{"formula": "K2CaFeF7", "sg": "Imma", "xc": "PBE+U", "ΔEf [eV per atom]": -3.29}
{"formula": "silica", "sg": "I4/mmm, tetragonal", "case": "pressurized to 9 GPa", "xc": "PBE+D3", "remark": "doubtful", "hole eff. mass (directional harmonic avg.) [m₀]": 1.731}
{"formula": "WMoTe4", "case": "sheet", "xc": "PW91", "computed Eg^dir [eV]": 1.006}
{"formula": "MgEuSi", "sg": "Pnma, orthorhombic", "xc": "PBE+U", "mean atomic volume [Å3/atom]": 24.7}
{"formula": "K3TaO8", "sg": "I-42m", "xc": "PET-OMAD-S (machine-learned potential)", "mean atomic volume [Å3/atom]": 15.0}
{"formula": "FeNiB2", "sg": "Amm2", "xc": "r2SCAN meta-GGA", "DOS near EF (about ±0.2 eV) [states/eV per atom]": 0.264, "average electron speed at the Fermi level [10⁵ m/s]": 4.656, "spin polarization ratio near the Fermi energy [%]": 17.84, "max. atomic spin moment ms [μB]": 1.526}
{"formula": "In2ZnP2Br2", "sg": "R3m, rhombohedral", "xc": "DFT-LDA", "DOS near EF (about ±0.4 eV) [states/eV per atom]": 0.251}
{"formula": "NbHf3C2N2", "sg": "Cm, monoclinic", "case": "-3% strain applied along the [001] axis", "xc": "PET-MAD-S 1.6 (machine-learned potential)", "mean atomic volume [Å3/atom]": 11.7}
{"formula": "NbTiHf2N4", "sg": "Cmmm, orthorhombic", "case": "+1% biaxial strain parallel to (001)", "xc": "GGA-PBEsol", "computed E_gap [eV]": 0.00}
{"formula": "Ti2VZrSi4", "sg": "Pmm2, orthorhombic", "xc": "r2SCAN meta-GGA", "ΔEf [eV per atom]": -0.46}
{"formula": "ordered In0.5Ga0.5Se", "sg": "P-6m2, hexagonal", "xc": "optB88-vdW", "Hill shear modulus [GPa]": 16.44, "VRH-averaged elastic modulus E [GPa]": 41.55, "elastic stiffness c11 [GPa]": 70.85, "elastic stiffness c12 [GPa]": 20.93, "elastic stiffness c13 [GPa]": 10.62}
{"formula": "B2 MgAu", "case": "+2.4% strain applied along the [001] axis", "xc": "revPBE+D3(BJ)", "DOS near EF (about ±0.2 eV) [states/eV per atom]": 0.274, "average electron speed at the Fermi level [10⁵ m/s]": 13.51, "energy difference ΔE with respect to the unstrained lattice [meV atom⁻¹]": 1.081, "uniaxial stress (+ tensile, − compressive) [GPa]": 1.212}
{"formula": "TlReS4", "sg": "I41/amd", "case": "at 2 GPa", "xc": "GGA-PBE", "hole eff. mass (directional harmonic avg.) [m₀]": 0.603}
{"formula": "ordered Hf0.25Ti0.5Zr0.25N", "sg": "P3m1, trigonal", "case": "pressurized to 4.5 GPa", "xc": "GGA-PBE", "DOS near EF (about ±0.2 eV) [states/eV per atom]": 0.336}
{"formula": "ordered Ge0.1Si0.9", "sg": "I-4m2, tetragonal", "xc": "PW91", "electron band mass [m₀]": 0.27}
{"formula": "AlGa2In3Sb6", "sg": "Cm, monoclinic", "xc": "PET-OMAD-S (machine-learned potential)", "mean atomic volume [Å3/atom]": 31.6}
{"formula": "NiPt2Fe", "sg": "P4/mmm, tetragonal", "xc": "GGA-PBEsol", "remark": "not the ground state", "total magnetic moment per atom [μB/atom]": 1.16}
{"formula": "SnSiO4", "sg": "I-4", "case": "on the lattice of GeSiO4", "xc": "MS2", "computed Eg^dir [eV]": 4.130}
{"formula": "hcp Y", "sg": "P63/mmc", "xc": "WC", "DOS near EF (about ±0.2 eV) [states/eV per atom]": 1.946, "average electron speed at the Fermi level [10⁵ m/s]": 2.587}
{"formula": "GaCoCdO4", "sg": "Pnma, orthorhombic", "xc": "PBE+U", "max. atomic spin moment ms [μB]": 0.000}
{"formula": "MoTiC", "sg": "P3m1, trigonal", "case": "+1% strain applied along the [0001] axis", "xc": "GGA-PBEsol", "unit cell dimension a [angstrom]": 2.982, "unit-cell edge length c [angstrom]": 4.824, "density [g/cm^3]": 6.967, "mean nearest-neighbor separation [angstrom]": 2.103, "minimum first-shell distance around Ti [angstrom]": 2.099, "d_max from Ti to its first coordination shell [angstrom]": 2.099}
{"formula": "NbN", "sg": "P63mc", "xc": "r2SCAN meta-GGA", "DOS near EF (about ±0.2 eV) [states/eV per atom]": 0.256, "average electron speed at the Fermi level [10⁵ m/s]": 3.191, "relative energy (rocksalt phase = 0) [meV atom⁻¹]": 210.7}
{"formula": "strontium stannate", "sg": "Pm-3m, cubic", "case": "in the unit cell of BaSnO3", "xc": "GGA-PBE", "Hill shear modulus [GPa]": 76.40, "VRH-averaged elastic modulus E [GPa]": 187.2, "elastic stiffness c11 [GPa]": 220.4, "elastic stiffness c12 [GPa]": 59.92, "elastic stiffness c44 [GPa]": 73.94}
{"formula": "BaFCl", "sg": "P4/nmm, tetragonal", "case": "+0.75% biaxial strain parallel to (001)", "xc": "GGA-PBEsol", "unit cell dimension a [angstrom]": 4.373, "unit-cell edge length c [angstrom]": 7.097, "density [g/cm^3]": 4.692, "mean nearest-neighbor separation [angstrom]": 2.802, "minimum first-shell distance around Ba [angstrom]": 2.626, "d_max from Ba to its first coordination shell [angstrom]": 2.626, "measured": "unstrained BaFCl (P4/nmm): a = 4.394 Å; unstrained BaFCl (tetragonal, P4/nmm): density 4.51 g/cm³ (291 K)"}